DFT results

When Lu2NaHF6 (space group P3) is calculated with an estimate of Ce³⁺'s light (PBEsol ΔSCF and a learned potential's force constants), the estimated Stokes shift of Ce³⁺ is 0.50 eV and the estimated width of each of Ce³⁺'s two emission bands at 300 K is 356 meV.